Calculations on BaTa₂O₆ (barium metatantalate) in P-31m with DFT (PBEsol) yield a mean atomic volume of 15.4 Å³/atom.

Calculations on Ni₂Co in I4/mmm with DFT (r2SCAN) yield a mean atomic volume of 10.6 Å³/atom.

With DFT (r2SCAN), we obtain for BiYO₂Se in Cmcm a mean atomic volume of 18.0 Å³/atom.

Calculations on MoAsP in C2/m with DFT (r2SCAN) yield a mean atomic volume of 15.9 Å³/atom.

Calculations on Ga₄V₂Hf in I4/mmm with hybrid DFT (HSE06) yield a mean atomic volume of 15.1 Å³/atom.

Calculations on In₃P₂As in C2/m with GFN1-xTB (tight binding) yield a mean atomic volume of 27.9 Å³/atom.

Calculations on K₆OTe₂ in Fm-3m with DFT (r2SCAN) yield a mean atomic volume of 33.8 Å³/atom.

Calculations on TaP₂ (tantalum diphosphide) in P-1 with DFT (r2SCAN) yield a mean atomic volume of 15.9 Å³/atom.

With hybrid DFT (HSE06), we obtain for InAu2Bi in Pm (at 4 GPa) (remark: doubtful: it relaxed to a cell whose proportions differ from the given one's by over 8%) a mean atomic volume of 21.9 Å³/atom.

Calculations on AgSnSb in F-43m (+2.25% uniaxial strain along [001]) with PBEsol+D3(BJ) yield a mean atomic volume of 24.6 Å³/atom.

With DFT (PBEsol), we obtain for RuInCsH₆ in P312 a mean atomic volume of 14.2 Å³/atom.

With DFT (LDA), we obtain for In₂GeF₄ in I4/mmm a mean atomic volume of 16.0 Å³/atom.

With DFT (PBEsol), we obtain for La₂Pd₂PBiO₂ in P4mm (10 GPa) a mean atomic volume of 17.3 Å³/atom.

Calculations on Zn₃Pt₃ZrHf₂ in Amm2 with DFT (PBEsol) yield a mean atomic volume of 16.8 Å³/atom.

With DFT (LDA), we obtain for GaPbCsCl₆ in P312 a mean atomic volume of 32.1 Å³/atom.

With PET-OMat-S (machine-learned potential), we obtain for Mg₂SrSb₂ in P-3m1 a mean atomic volume of 30.8 Å³/atom. As measured, it has a volume of 29.96 Å³/atom (diffraction).

With DFT (PBEsol), we obtain for CuRhHfSi₂ in F222 a mean atomic volume of 14.3 Å³/atom.

With DFT (PBEsol), we obtain for L12 Pd₃V a mean atomic volume of 14.1 Å³/atom. In the lab, Pd3V (I4/mmm) shows a volume of 14.34 Å³/atom (diffraction).

With rev-vdW-DF2, we obtain for Al₃Ni₂ in I4/mmm a mean atomic volume of 12.7 Å³/atom.

With AM05, we obtain for GaAlAg₂S₄ in I-4 a mean atomic volume of 21.0 Å³/atom.

With DFT (PBEsol), we obtain for NbO (niobium monoxide) in P4/nmm a mean atomic volume of 11.4 Å³/atom. When NbO (Pm-3m) is measured, the volume is 12.44 Å³/atom (diffraction).

With TM, we obtain for BaCa3O4 in Cmmm a mean atomic volume of 15.7 Å³/atom.

Calculations on A15 Mo3Sn in Pm-3n (-1.6% biaxial strain in the (110) plane) with HISS yield a mean atomic volume of 15.8 Å³/atom.

Calculations on ZnMo₂Ti₃ in P4/mmm with TPSS yield a mean atomic volume of 15.5 Å³/atom.

Calculations on TeO₃ (tellurium trioxide) in Pnma with DFT (r2SCAN) yield a mean atomic volume of 11.8 Å³/atom. Experimentally, TeO3 (R-3c) has a volume of 11.35 Å³/atom (diffraction).

With DFT (PBEsol), we obtain for Cu₄Ca₄SbAs₃ in I4mm (20 GPa) a mean atomic volume of 16.2 Å³/atom.

With PET-OMAD-S (machine-learned potential), we obtain for HfSr₂S₄ in Pbam (uniaxially strained by -1% along [010]) a mean atomic volume of 24.0 Å³/atom.

With DFT (r2SCAN), we obtain for Cs2YbCl4 in I4/mmm (at 3 GPa) a mean atomic volume of 32.0 Å³/atom.

Calculations on SnHf₃O₈ in I-42m with DFT (r2SCAN) yield a mean atomic volume of 11.2 Å³/atom.

With DFT (r2SCAN), we obtain for Al₂CdSeTe₃ in P1 a mean atomic volume of 31.3 Å³/atom.

Calculations on ZnPd₂Ti in I4/mmm with DFT (PBEsol) yield a mean atomic volume of 14.3 Å³/atom.

Calculations on Mg3P2 in P-3m1 with PET-OMAD-S (machine-learned potential) yield a mean atomic volume of 19.2 Å³/atom. Measurements on Mg3P2 (Pn-3m) find a volume of 20.75 Å³/atom (diffraction).